Task: estimate the DFT-r2SCAN result for a random wurtzite Ga0.833Sc0.167N alloy.
Answer: lattice parameter (a) 3.242 Å, lattice constant c 5.206 Å, mean d(Ga-N) 1.956 Å and mean d(N-Sc) 2.073 Å

Task: estimate the DFT-HSE06 result for In-doped wurtzite AlN with In on 8.33% of cation sites, filling adjacent (0001) planes one after another (stress-free, Al44In4N48 cell) (remark: not checked against measurements).
Answer: a-axis lattice constant 3.138 Å and c-axis lattice constant 5.040 Å

Q: What does DFT-r2SCAN give for wz-GaN with a cation-site Sc concentration of 50% (stress-free, one quasi-random Ga24Sc24N48 cell)?
A: The a-axis lattice constant is 3.383 Å and the c-axis lattice constant is 5.136 Å.

Q: What does DFT-r2SCAN give for Zn/Mo co-doped zinc-blende AlN (6.25% Zn and 2.08% Mo, as fractions of cation sites) (stress-free, one quasi-random Al44Zn3MoN48 cell) (remark: not checked against measurements)?
A: The a-axis lattice constant is 4.392 Å.

Task: estimate the DFT-PBEsol result for polar o-ZrO2 with 18.8% of the cations replaced by Sc and 4.69% of the O sites left vacant as compensation (stress-free, one quasi-random Zr26Sc6O61 cell) (remark: not checked against measurements; a more distorted form of the stress-free polar phase is lower).
Answer: a-axis lattice constant 5.192 Å, cell length b 5.047 Å and c-axis lattice constant 5.095 Å

Q: What does DFT (LDA) give for cation-deficient wurtzite Al0.75Sc0.25N with 4.17% of cation sites vacant to compensate Ti on 12.5% of cation sites (stress-free, one quasi-random Al28Sc12Ti6N48 cell) (remark: not checked against measurements)?
A: The a-axis lattice constant is 3.313 Å and the c-axis lattice constant is 4.563 Å.

Task: estimate the RPBE result for LiCu2Ge [Fm-3m].
Answer: cell parameter a 5.980 Å
In the lab, it shows a = 5.892 Å (diffraction).

Q: What does DFT (LDA) give for polar orthorhombic (Pca21) HfO2 with Ca on 6.25% of the cation sites and compensating vacancies on 3.12% of the O sites ((001) film at +2% biaxial strain, one quasi-random Hf30Ca2O62 cell) (remark: not checked against measurements)?
A: The a-axis lattice constant is 5.294 Å, the cell length b is 5.080 Å and the c-axis lattice constant is 4.972 Å.

Q: What does DFT-PBEsol give for layered hexagonal phase of Al0.83Sc0.17N with a gadolinium cation fraction of 2.08%, constrained to stay flat (stress-free, one quasi-random Al39Sc8GdN48 cell) (remark: not checked against measurements)?
A: The a-axis lattice constant is 3.386 Å and the c-axis lattice constant is 4.233 Å.

Q: What does DFT (LDA) give for wurtzite AlN with Zn on 12.5% of the cation sites and Sn on 12.5% of the cation sites (stress-free, one quasi-random Al36Zn6Sn6N48 cell) (remark: not checked against measurements)?
A: The a-axis lattice constant is 3.151 Å and the c-axis lattice constant is 5.065 Å.

Task: estimate the DFT-r2SCAN result for Mg2Ni3Si [R-3m].
Answer: a (hexagonal axes) 4.949 Å and hexagonal lattice constant c 10.970 Å

Task: estimate the DFT (LDA) result for polar orthorhombic (Pca21) HfO2 with Sn on 6.25% of the cation sites (stress-free, one quasi-random Hf30Sn2O64 cell) (remark: not checked against measurements).
Answer: a-axis lattice constant 5.186 Å, cell length b 4.977 Å and c-axis lattice constant 5.001 Å

Task: estimate the r2SCAN+rVV10 result for the Ruddlesden-Popper phase Sr4Ti3O10 with 1 Al-for-Ti and 1 Nb-for-Ti substitutions per 2 formula units (lowest arrangement found, stress-free, space group Cmmm, the ideal Ruddlesden-Popper cell's axes a ≤ b) (remark: not checked against measurements).
Answer: a-axis lattice constant 3.886 Å, unit-cell dimension b 3.886 Å, c lattice parameter 28.126 Å, volume per formula unit 212.36 Å^3 and mean metal–anion–metal bridging angle between octahedra 179.1 degrees

Task: estimate the DFT (LDA) result for perovskite-structured NdLuO3 (stress-free, space group Pnma, pseudocubic axes a ≤ b ≤ c) (remark: this method missed its lab check).
Answer: a-axis lattice constant 4.069 Å, unit-cell dimension b 4.069 Å, c lattice parameter 4.073 Å and volume per formula unit 67.39 Å^3

Task: estimate the DFT-r2SCAN result for layered hexagonal (held flat) ZnO with Mg on 16.7% of the cation sites (clamped to the wurtzite phase's (0001) plane at 0% biaxial strain, one quasi-random Zn40Mg8O48 cell) (remark: not checked against measurements).
Answer: a-axis lattice constant 3.241 Å and c-axis lattice constant 4.814 Å

Q: What does r2SCAN+rVV10 give for rock salt AlN with Ti on 4.17% of the cation sites and C on 4.17% of the anion sites (stress-free, one quasi-random Al46Ti2C2N46 cell) (remark: not checked against measurements)?
A: The a-axis lattice constant is 4.054 Å.

Q: What does DFT (LDA) give for lanthanum-doped zinc blende Al0.75Sc0.25N, 4.17 at.% on the cation sublattice (stress-free, one quasi-random Al34Sc12La2N48 cell) (remark: not checked against measurements)?
A: The a-axis lattice constant is 4.504 Å.

Q: What does DFT-PBEsol give for rock-salt GaN co-doped with 8.33 at.% Mg and 8.33 at.% Hf (cation basis) (stress-free, one quasi-random Ga40Mg4Hf4N48 cell) (remark: not checked against measurements)?
A: The a-axis lattice constant is 4.266 Å.

Q: What does DFT-r2SCAN give for YNi4P2 [P42/mnm]?
A: The cell parameter a is 7.067 Å and the c lattice constant is 3.568 Å.

Q: What does DFT-r2SCAN give for YMgZn [P-62m]?
A: The cell parameter a is 7.556 Å and the c lattice constant is 4.119 Å.

Task: estimate the RPBE result for tantalum metal (Ta) [Im-3m] (under a constant hydrostatic pressure of 4 GPa).
Answer: cell parameter a 3.315 Å
Experiment gives Ta (cI2, Im-3m) at ambient pressure a = 3.298 Å.

Q: What does DFT (LDA) give for polar orthorhombic (Pca21) Hf0.5Zr0.5O2 with Gd on 6.25% of the cation sites and compensating vacancies on 1.56% of the O sites (stress-free, one quasi-random Hf15Zr15Gd2O63 cell) (remark: not checked against measurements)?
A: The a-axis lattice constant is 5.213 Å, the cell length b is 5.015 Å and the c-axis lattice constant is 5.045 Å.

Q: What does DFT-r2SCAN give for wurtzite AlN co-doped with Ca (8.33% of cation sites) and Ti (8.33% of cation sites) ((0001) film at -2% biaxial strain, one quasi-random Al40Ca4Ti4N48 cell) (remark: not checked against measurements)?
A: The a-axis lattice constant is 3.120 Å and the c-axis lattice constant is 5.103 Å.

Q: What does DFT (LDA) give for polar orthorhombic (Pca21) Hf0.5Zr0.5O2 with La on 6.25% of the cation sites and F on 3.12% of the anion sites (stress-free, one quasi-random Hf15Zr15La2O62F2 cell) (remark: not checked against measurements)?
A: The a-axis lattice constant is 5.231 Å, the cell length b is 5.040 Å and the c-axis lattice constant is 5.061 Å.

Q: What does DFT-PBEsol give for gallium-doped zinc blende Al0.67Sc0.33N, 25 at.% on the cation sublattice (stress-free, one quasi-random Al20Sc16Ga12N48 cell)?
A: The a-axis lattice constant is 4.563 Å.

Q: What does DFT-r2SCAN give for wurtzite AlN co-doped with Zn (8.33% of cation sites) and Hf (8.33% of cation sites) ((0001) film at +3% biaxial strain, one quasi-random Al40Zn4Hf4N48 cell) (remark: not checked against measurements)?
A: The a-axis lattice constant is 3.261 Å and the c-axis lattice constant is 4.900 Å.

Task: estimate the DFT-PBEsol result for rutile-phase TiO2 containing 2 Al in place of Ti and 1 vacant O site per 8 formula units (lowest arrangement found, (100) film at 0% biaxial strain, space group Cm, the ideal rutile cell's axes) (remark: not checked against measurements).
Answer: a-axis lattice constant 4.549 Å, unit-cell dimension b 4.549 Å, c lattice parameter 2.948 Å, volume per formula unit 30.48 Å^3 and maximum deviation of the cell angles from 90° 1.9 degrees

Task: estimate the DFT-PBEsol result for the anatase modification of TiO2 ((001) film clamped to the lattice of SrVO3, space group I41/amd, the ideal anatase cell's axes a ≤ b) (remark: not checked against measurements).
Answer: a-axis lattice constant 3.811 Å, unit-cell dimension b 3.811 Å, c lattice parameter 9.402 Å and volume per formula unit 34.13 Å^3

Q: What does DFT-HSE06 give for cation-deficient wurtzite AlN with 6.25% of cation sites vacant to compensate Hf on 18.8% of cation sites (stress-free, one quasi-random Al36Hf9N48 cell) (remark: not checked against measurements)?
A: The a-axis lattice constant is 3.223 Å and the c-axis lattice constant is 4.942 Å.

Task: estimate the DFT-PBEsol result for (Al, Mo) co-doped rutile TiO2 with 2 Al and 1 Mo on Ti sites in 8 formula units (lowest arrangement found, stress-free, space group Imm2, the ideal rutile cell's axes a ≤ b) (remark: not checked against measurements).
Answer: a-axis lattice constant 4.574 Å, unit-cell dimension b 4.574 Å, c lattice parameter 2.927 Å, volume per formula unit 30.61 Å^3 and maximum deviation of the cell angles from 90° 1.6 degrees

Q: What does r2SCAN+rVV10 give for perovskite-structured KNbO3 ((001) film at -1% biaxial strain, space group Cm, pseudocubic axes a ≤ b) (remark: not checked against measurements; functionals give different space groups)?
A: The a-axis lattice constant is 3.967 Å, the unit-cell dimension b is 3.967 Å, the c lattice parameter is 4.066 Å, the volume per formula unit is 63.98 Å^3, the mean metal–anion–metal bridging angle between octahedra is 171.9 degrees and the maximum deviation of the cell angles from 90° is 0.1 degrees.

Task: estimate the DFT-PBEsol result for indium bismuthide (InBi) [P4/nmm] (remark: without dispersion, so weakly bound layers or chains may lie too far apart).
Answer: cell parameter a 4.881 Å and c lattice constant 4.916 Å
In experiments on it, a = 5.015, c = 4.78 Å.